- NaCl-type LiH: PBEsol computed smallest direct gap 2.728 eV
- AlGa4As5 (space group Cm), +2% [010] uniaxial strain, lateral dimensions fixed: PBE0@PBE computed smallest direct gap 1.433 eV; vs lab value: Al0.2Ga0.8As (alloy, F-43m): band gap = 1.76 eV (film, low temperature, -400 mV bias, photocurrent onset)
- AgCs2SbCl6 double perovskite (space group Fm-3m): PBEsol computed smallest direct gap 2.260 eV
- YGaIn2N4 (space group Pm), [001] axis strained uniaxially by +1%: HSE06@PBE computed smallest direct gap 1.611 eV
- alpha-BiB3O6 (space group C2): GW (G0W0 from PBE) computed smallest direct gap 6.313 eV
- InBiPBr, sheet, +4% biaxial strain in its plane: revPBE (remark: doubtful: the gap is so narrow that the bands may be crossed or inverted) computed smallest direct gap 0.025 eV
- GaScYN3 (space group P3m1), constrained to the YScInN3 lattice: LAK computed smallest direct gap 2.334 eV
- Na2O (space group Fm-3m), [111] axis strained uniaxially by -1.2%: B3LYP computed smallest direct gap 3.715 eV
- MgBrI (space group P3m1): GW (G0W0 from PBE) computed smallest direct gap 4.863 eV
- InNbC2 (space group P63mc): HSE06@PBE computed smallest direct gap 2.124 eV
- AlGa2N3 (space group P3m1), biaxial ε_∥ = +1.2%, (10-10) plane: HSE06@PBE computed smallest direct gap 3.216 eV; vs lab value: AlGa2N3 (alloy, P63mc): band gap = 4.09 eV (film, photoluminescence peak)
- Al6NP5 (space group C222): mBJ computed smallest direct gap 2.032 eV
- CdMgSSe (space group P3m1): r2SCAN computed smallest direct gap 2.238 eV
- BiNaSeTe (space group R3m): PBE computed smallest direct gap 1.314 eV
- GeSi2 (space group P-3m1), +2.4% uniaxial strain along [1-100], other dimensions held: GW (G0W0 from PBE) computed smallest direct gap 1.458 eV
- Zn2CdTe3 (space group I-4m2): HSEsol computed smallest direct gap 1.906 eV